DFT results

Cs₂AcF₅ [#62] was studied in an estimate of Ce³⁺'s light (PBEsol ΔSCF and a learned potential's force constants), where its estimated Ce³⁺ Stokes shift equals 0.22 eV and its estimated spectral width of each of the two luminescence bands of trivalent cerium at 300 K equals 188 meV. Within an estimate of Ce³⁺'s light (r2SCAN+U ΔSCF and a learned potential's force constants), LaAlTeO₆ [#163] is found to have an estimated Ce³⁺ Stokes shift of 0.40 eV and an estimated spectral width of each of the two luminescence bands of trivalent cerium at 300 K of 298 meV.